First-principles data

tin disulfide (SnS₂), nanosheet, +0.75% biaxial strain in its plane; PET-MAD-S 1.6 (machine-learned potential); wavenumber of the lowest-lying optical phonon at the Brillouin zone centre (negative if imaginary): 190.1 cm⁻¹
ZnCo₃F₈ [P2/m, No. 10]; WC; maximum site-projected spin moment: 2.622 Bohr magnetons
wurtzite boron nitride, +1% biaxial strain in the (0001) plane; GW (G0W0 from PBE); computed minimum direct band gap: 10.03 eV; vs observed: BN (hexagonal (layered), P63/mmc): smallest direct gap = 6.42 eV (film, 300 K, photocurrent excitation spectroscopy)
ReTiS₂Se₂ [P6̄m2, No. 187], on the lattice of WReS2Se2; PBE+D3(BJ); electronic DOS in a window of about ±0.2 eV centered on the Fermi energy: 0.654 states/eV per atom; maximum site-projected spin moment: 0.001 Bohr magnetons
HfCuF₆ [P1̄, No. 2]; PBEsol; computed E_g: 0.00 eV
cadmium oxide (CdO), nanosheet; PBE; a-axis lattice constant: 3.232 Å; average nearest-neighbor distance ⟨d_NN⟩: 2.286 Å; distance between the outermost atomic planes: 2.474 Å
VTa₃O₁₀ [Pm, No. 6], at 9 GPa; r2SCAN; computed E_g: 1.71 eV
gamma-silicon nitride [Fd3̄m, No. 227]; PBE; formation energy per atom: -0.96 eV per atom; vs observed: formation enthalpy = -776 kJ/mol (powder, oxide melt drop solution calorimetry)
Al₄GeO₈ [C2/m, No. 12]; PBEsol; V/N: 10.0 Å³ per atom
CaCu5-type LaNi5 [P6/mmm], +1% biaxial strain in the (0001) plane, other dimensions held; r2SCAN; electronic DOS in a window of about ±0.2 eV centered on the Fermi energy: 0.703 states/eV per atom; spin polarization ratio near the Fermi energy: -56.14 %; maximum site-projected spin moment: 0.435 Bohr magnetons
ScInSTe₂, nanosheet; HSE06 (remark: doubtful); IP: 5.30 eV
SnCdO₂ [P4/mmm, No. 123]; LDA; computed E_g: 0.00 eV